W$_3$MoS$_8$ [P$\bar{6}$m2], at 4 GPa by PBEsol => calculated minimum direct band gap 1.588 eV; vs measured: Mo0.25W0.75S2 (alloy, P63/mmc): band gap = 2.27 eV (1 layer, 300 K, scanning tunnelling spectroscopy)